compound; symmetry; system; theory; remark; result; expt.
Ti2IrCu; P4/mmm; -; r2SCAN; -; "N(E) within ~0.2 eV of E_F 0.775 states/eV per atom; avg. Fermi velocity v_F 2.282 10⁵ m/s"; -
ordered Sn0.5Ge0.5; F-43m, cubic; -; TPSS; doubtful; N(E) within ~0.2 eV of E_F 0.045 states/eV per atom; -
1T-TiSe2; P-3m1; at 1 GPa; PBE+D3(BJ); -; "N(E) within ~0.2 eV of E_F 0.314 states/eV per atom; avg. Fermi velocity v_F 4.339 10⁵ m/s"; -
Sb3Se2S; P-3m1, trigonal; -; PBE; doubtful; N(E) within ~0.2 eV of E_F 0.451 states/eV per atom; -
hcp Sn; P63/mmc; at 4.5 GPa; PBE; -; N(E) within ~0.2 eV of E_F 0.490 states/eV per atom; -
OsV6Ge; Pm-3, cubic; uniaxial strain ∥ [110]: -1.5%; revPBE; -; N(E) within ~0.2 eV of E_F 0.848 states/eV per atom; -
AlAg; R-3m, rhombohedral; initial symmetry R-3m; LDA; -; N(E) within ~0.2 eV of E_F 0.286 states/eV per atom; -
L12 NiFe3; Pm-3m, cubic; uniaxial strain ∥ [001]: -1%; PBE; -; "N(E) within ~0.2 eV of E_F 1.292 states/eV per atom; avg. Fermi velocity v_F 2.776 10⁵ m/s; near-E_F spin polarization -1.98 %; largest on-site spin moment 2.079 μ_B"; -
Ti2Si3C3Sn2; R3m, rhombohedral; -; PBE; -; N(E) within ~0.2 eV of E_F 0.468 states/eV per atom; -
B2 NiAl; -; keeping the AlCu lattice; WC; -; "N(E) within ~0.2 eV of E_F 0.459 states/eV per atom; avg. Fermi velocity v_F 6.924 10⁵ m/s; largest on-site spin moment 0.000 μ_B"; -
OsNa4N2S; P4/mmm, tetragonal; -; LDA; -; N(E) within ~0.2 eV of E_F 0.169 states/eV per atom; -
Cr2OSeI2; Pmm2, orthorhombic; -; LDA; -; "N(E) within ~0.2 eV of E_F 0.466 states/eV per atom; near-E_F spin polarization 96.98 %; largest on-site spin moment 2.946 μ_B"; -
titanium monocarbide; P3m1, trigonal; -; rVV10; -; N(E) within ~0.2 eV of E_F 0.520 states/eV per atom; -
ScTe; P63/mmc; -; LDA; doubtful: the average over energy may be far from the value at the Fermi level itself, and can even change the other way; N(E) within ~0.2 eV of E_F 0.542 states/eV per atom; -
Heusler Ni2MnSb; Fm-3m, cubic; -; r2SCAN; -; "N(E) within ~0.2 eV of E_F 0.496 states/eV per atom; avg. Fermi velocity v_F 4.893 10⁵ m/s; near-E_F spin polarization -14.26 %; arithmetic mean of the Voigt and Reuss shear moduli 28.00 GPa; E_VRH 79.08 GPa; C11 154.4 GPa"; -
Al3PtPd3Ge; R3, rhombohedral; biaxially strained by -0.8% in the (0001) plane; PBEsol; -; "N(E) within ~0.2 eV of E_F 0.227 states/eV per atom; E_strained − E_unstrained 1.582 meV/atom; average in-plane stress (tensile positive) -2.113 GPa"; -
Sn2In2Ag; I4mm, tetragonal; biaxially strained by -0.75% in the (001) plane; r2SCAN; doubtful: this method may have relaxed the cell to another structure than the given one; "N(E) within ~0.2 eV of E_F 0.434 states/eV per atom; E_strained − E_unstrained -0.368 meV/atom; average in-plane stress (tensile positive) 0.327 GPa"; -
MoWCSi; Pmm2, orthorhombic; -; LDA; -; "N(E) within ~0.2 eV of E_F 0.457 states/eV per atom; avg. Fermi velocity v_F 4.062 10⁵ m/s"; -
CuAl2; I4/mmm, tetragonal; P = 3 GPa; PBEsol; -; N(E) within ~0.2 eV of E_F 0.362 states/eV per atom; -
ordered Hf1.5Zr1.5N2; Cm, monoclinic; uniaxial strain ∥ [001]: +2%; PBEsol; -; "N(E) within ~0.2 eV of E_F 0.445 states/eV per atom; E_strained − E_unstrained 5.026 meV/atom; σ_uniaxial (tensile > 0) 6.239 GPa"; -
rock-salt HfN; Fm-3m; -; PBEsol; -; "N(E) within ~0.2 eV of E_F 0.300 states/eV per atom; avg. Fermi velocity v_F 11.00 10⁵ m/s; arithmetic mean of the Voigt and Reuss shear moduli 170.3 GPa; E_VRH 428.2 GPa; C12 112.1 GPa; C44 123.2 GPa"; shear modulus 202 GPa (cubic), Young's modulus 498 GPa (rock salt, orientation average from single-crystal elastic constants), C12 119 GPa (295 K, neutron scattering), C44 150 GPa (rock salt)
GaCu3Ag3Sb; R3m, rhombohedral; -; PBEsol; -; N(E) within ~0.2 eV of E_F 0.242 states/eV per atom; -
Ag3Pd; Pnnm, orthorhombic; -; r2SCAN; -; N(E) within ~0.2 eV of E_F 0.324 states/eV per atom; -
MoHfP2; Imm2, orthorhombic; uniaxial strain ∥ [001]: -1.6%; PBEsol; -; "N(E) within ~0.2 eV of E_F 0.186 states/eV per atom; avg. Fermi velocity v_F 3.050 10⁵ m/s; E_strained − E_unstrained 2.393 meV/atom; σ_uniaxial (tensile > 0) -3.136 GPa"; -
hexagonal close-packed aluminium; -; -; PBEsol; -; "N(E) within ~0.2 eV of E_F 0.409 states/eV per atom; avg. Fermi velocity v_F 15.08 10⁵ m/s; arithmetic mean of the Voigt and Reuss shear moduli 22.19 GPa; E_VRH 60.87 GPa; C11 122.4 GPa; C12 61.83 GPa"; Al (Fm-3m): shear modulus 24.5 GPa (commercial purity, 99.0% Al), Young's modulus 69 GPa (wire)
PbAu2Ca2; P4/mbm, tetragonal; uniaxial strain ∥ [110]: +2%; PBE; -; "N(E) within ~0.2 eV of E_F 0.436 states/eV per atom; σ_uniaxial (tensile > 0) 1.214 GPa"; -
TiTaMo6; P4/mmm; -; PBE; -; N(E) within ~0.2 eV of E_F 0.584 states/eV per atom; -
MoCrN2; P-3m1, trigonal; -; revPBE; -; "N(E) within ~0.2 eV of E_F 0.648 states/eV per atom; avg. Fermi velocity v_F 4.523 10⁵ m/s"; -
TaHfSe4; -; atomically thin sheet, in-plane uniaxial ε = +2%, ⊥ shortest lattice translation, other dimensions kept constant; PBEsol; -; N(E) within ~0.2 eV of E_F 0.384 states/eV per atom; -
AlScIn2O6; P4/mmm, tetragonal; keeping the Bi2ScAlO6 lattice; PBEsol; -; N(E) within ~0.2 eV of E_F 0.399 states/eV per atom; -
Mn4WVCr2; R-3m, rhombohedral; biaxially strained by +1.5% in the (0001) plane; PBEsol; -; "N(E) within ~0.2 eV of E_F 1.361 states/eV per atom; E_strained − E_unstrained 6.328 meV/atom; average in-plane stress (tensile positive) 5.937 GPa"; -
SbVSe4; P-6m2, hexagonal; -; PBE+D2; -; "N(E) within ~0.2 eV of E_F 0.424 states/eV per atom; near-E_F spin polarization -22.99 %; largest on-site spin moment 0.909 μ_B"; -